Simulation summary

Ge3N2P6Sn3 (P-6) was studied in PET-MAD-S 1.6 (machine-learned potential), where its formation energy equals 0.06 eV/atom.
Within PBE, the neutral carbon vacancy (V_C) (next to 6 Nb) in ordered Ta0.5Nb0.5C (R-3m) (periodic cell with 32 atoms) is found to have a mean outward shift of the defect site's first shell of neighbours of 0.076 Å and a largest shift of a host atom of 0.076 Å.
Within LDA, the (110) facet of diamond (C) (H-passivated thin film, t = 7.5 Å) is found to have an ionization potential of 3.53 eV.
Within PBE, the (010) facet of GeNiPtSi (P21/m) (thickness t = 7.2 Å) is found to have a work function of 4.70 eV.
Al4CuZn (I422) was studied in PET-MAD-S 1.6 (machine-learned potential), where its bulk modulus equals 103 GPa.
The (110) facet of fct CoPt (thickness t = 5.6 Å) was studied in PBEsol, where its surface energy equals 2.63 J/m2.
The neutral tellurium vacancy (V_Te) in ordered GaTe0.5Se0.5 (P-6m2) (periodic cell with 32 atoms) was studied in r2SCAN+D3(BJ), where its calculated widest gap near the Fermi level equals 0.269 eV and its calculated gap between filled and empty levels equals 0.269 eV. Experimentally, GaTe0.5Se0.5 (alloy, monoclinic, C2/m) has a band gap of 1.8 eV (nanostructure, photoluminescence).
Within LDA, CuCr2Se4 (I41/amd) is found to have a density of states within about 0.4 eV of the Fermi level of 0.377 states/eV per atom, a spin polarisation near the Fermi level of 63.47 % and a largest spin moment on one atom of 2.482 μB. Experimentally, CuCr2Se4 (spinel, Fd-3m) has an ordered moment of 2.3179 μB (for Cr, 298 K, B site).
A 2D slab of NbO2 (P63/mmc) (3 monolayers) was studied in PBE+D3(BJ), where its calculated band gap equals 0.00 eV. As measured, bulk NbO2 (I41/a) has a band gap of 0.88 eV.
Within PBEsol, a 2D slab of ordered Sn0.5Ge0.5S (Pmc21) (4 monolayers) (remark: doubtful) is found to have an electron affinity of 4.76 eV.
Al2BP3 (Pm) was studied in PBE, where its mean distance from Al to its 4 nearest neighbours equals 2.346 Å.
WTiC2 (R-3m) was studied in PET-OMat-S (machine-learned potential), where its formation energy equals -0.45 eV/atom.
ClINi (R3m) was studied in PET-OMat-S+D3(BJ) (machine-learned potential) (remark: without LO-TO splitting), where its highest zone-center phonon equals 238 cm-1.
cubic SrTiO3 (Pm-3m) was studied in rigid-ion Morse (force field), where its volume equals 12.1 Å³/atom. In the lab, it shows a volume of 11.91 Å³/atom (diffraction).
GaMn3 (P-6m2) was studied in PBEsol, where its lattice constant a equals 2.559 Å, its lattice constant c equals 7.954 Å, its density equals 8.633 g/cm³, its mean distance to the nearest neighbour equals 2.439 Å and its mean distance from Ga to its 12 nearest neighbours equals 2.557 Å. Experiment gives GaMn3 (tetragonal, I4/mmm) a density of 7184 kg/m³, or 7.184 g/cm³ (300 K, from X-ray cell).
Within PBEsol, the (110) surface of CoNiAl2 (P4/mmm) (8.2 Å film) is found to have a magnetic moment of 0.05 μB/atom.